DFT results

Mg4PdZn2 [R-3m], Mn-for-Mg substitution (7-fold site), 1 in 16; r2SCAN+rVV10; N(E) within ~0.4 eV of EF 0.326 states/eV per atom; spin polarization near the Fermi level -7.44 %; total magnetization of the cell 4.186 μ_B; highest spin magnetic moment among all atomic sites 4.188 μ_B
TaPt2Se5Te [Cm]; r2SCAN+D3(BJ); N(E) within ~0.4 eV of EF 0.279 states/eV per atom
Ta2CN [P-6m2], neutral C vacancy, 36-atom cell; r²SCAN; N(E) within ~0.4 eV of EF 0.475 states/eV per atom
VCu5Al2 [Pmmm], neutral Al vacancy defect (site 2 of 2), 32-atom cell; HSE06; N(E) within ~0.4 eV of EF 0.221 states/eV per atom; total magnetization of the cell 0.001 μ_B; highest spin magnetic moment among all atomic sites 2.393 μ_B
TiCu3O4 [P2/m], neutral O vacancy defect (3-fold site), 32-atom cell; GGA-PBEsol; N(E) within ~0.4 eV of EF 0.296 states/eV per atom; spin polarization near the Fermi level -22.02 %; total magnetization of the cell 2 μ_B; highest spin magnetic moment among all atomic sites 0.516 μ_B
CaCo2SiP [I4mm]; HISS; N(E) within ~0.4 eV of EF 0.195 states/eV per atom
Y6CoSn2 [P31m]; HSE06; N(E) within ~0.4 eV of EF 0.912 states/eV per atom
Y2Co12P7 [P-6], La-for-Y substitution (15-fold site), 1 in 4; GGA-PBEsol; N(E) within ~0.4 eV of EF 0.712 states/eV per atom; spin polarization near the Fermi level -7.02 %; total magnetization of the cell 9.313 μ_B; highest spin magnetic moment among all atomic sites 0.712 μ_B
MnFe6CoB4 [Cmm2]; HSE06; N(E) within ~0.4 eV of EF 0.278 states/eV per atom; spin polarization near the Fermi level -20.97 %; highest spin magnetic moment among all atomic sites 3.225 μ_B
NbW6Mo [P4/mmm], neutral Mo-on-Nb antisite defect, 32-atom cell; N12; N(E) within ~0.4 eV of EF 0.456 states/eV per atom
Pd3Al [P4/mbm]; BEEF-vdW; N(E) within ~0.4 eV of EF 0.568 states/eV per atom
Al2AsSb [R-3m], Te-for-Sb substitution, 1 in 13; GGA-PBEsol; N(E) within ~0.4 eV of EF 0.348 states/eV per atom
Hf5TiN6 [P2/m], O-for-N substitution (site 4 of 4), 1 in 12; HSE06; N(E) within ~0.4 eV of EF 0.279 states/eV per atom
TaSn4S6Se4 [P3m1], In-for-Sn substitution (site 2 of 4), 1 in 12; r²SCAN; N(E) within ~0.4 eV of EF 0.394 states/eV per atom
inverse spinel cobalt orthotitanate [Imma]; GGA-PBEsol (remark: not the ground state; doubtful: the moment doesn't fit the electron count, so bands are partly filled on this k-mesh); N(E) within ~0.4 eV of EF 0.712 states/eV per atom; spin polarization near the Fermi level -56.21 %; highest spin magnetic moment among all atomic sites 2.499 μ_B; vs lab value: Co2TiO4 (alloy, Fd-3m): ordered moment 2.11 μB (for Co, 1.6 K, neutron powder diffraction)
PdNb2S6 [C2/m], neutral Pd-on-S antisite defect (site 2 of 3), 27-atom cell; r2SCAN+rVV10; N(E) within ~0.4 eV of EF 0.150 states/eV per atom
TaFeSi [Pnma], Ti-for-Ta substitution, 1 in 8; HSE06; N(E) within ~0.4 eV of EF 0.381 states/eV per atom
La2AgSi3 [P-6m2], neutral O interstitial, 24-atom cell; LDA; N(E) within ~0.4 eV of EF 0.526 states/eV per atom
Ta3V4Sn [P4/mmm], neutral Sn vacancy defect, 32-atom cell; GGA-PBEsol; N(E) within ~0.4 eV of EF 1.246 states/eV per atom
Mg3Zr2 [R-3m], Ti substituting for Zr, 1 in 14; r²SCAN; N(E) within ~0.4 eV of EF 0.710 states/eV per atom
TiNbCo2Cu [Pmc21]; HSEsol; N(E) within ~0.4 eV of EF 0.492 states/eV per atom
Sr5AgO6 [C2/m]; r2SCAN+D4; N(E) within ~0.4 eV of EF 0.349 states/eV per atom
V2GaC [P63/mmc], Br substituting for C, 1 in 8; GGA-PBEsol; N(E) within ~0.4 eV of EF 0.669 states/eV per atom
CaLa2Cu4Si4 [Immm], neutral La vacancy defect, 33-atom cell; r2SCAN+SOC; N(E) within ~0.4 eV of EF 0.447 states/eV per atom
La2Pt2In [P4/mbm], Pb-for-In substitution, 1 in 6; GGA-PBEsol; N(E) within ~0.4 eV of EF 0.609 states/eV per atom
In4NAs3 [Amm2], Ge-for-As substitution (site 1 of 2), 1 in 12; WC; N(E) within ~0.4 eV of EF 0.226 states/eV per atom
L12 VIr3, W-for-Ir substitution, 1 in 24; SG4; N(E) within ~0.4 eV of EF 0.693 states/eV per atom
Mg2AuAg [P4/mmm], neutral Au vacancy, 32-atom cell; r2SCAN-L; N(E) within ~0.4 eV of EF 0.287 states/eV per atom
La8Ge5Te [I-4], neutral La vacancy defect (9-fold site), 28-atom cell; rMS-RPBEl; N(E) within ~0.4 eV of EF 0.559 states/eV per atom
MgPt8 [I4/mmm], Cu-for-Pt substitution (next to 1 Mg and 11 Pt), 1 in 24; GGA-PBEsol; N(E) within ~0.4 eV of EF 1.009 states/eV per atom
Ba2IrCu [R3m], neutral Cu-on-Ir antisite defect, 28-atom cell; optB88-vdW; N(E) within ~0.4 eV of EF 0.603 states/eV per atom
Sc6Sn2Ge [P31m], neutral Sc vacancy defect (11-fold site), 27-atom cell; BEEF-vdW; N(E) within ~0.4 eV of EF 1.319 states/eV per atom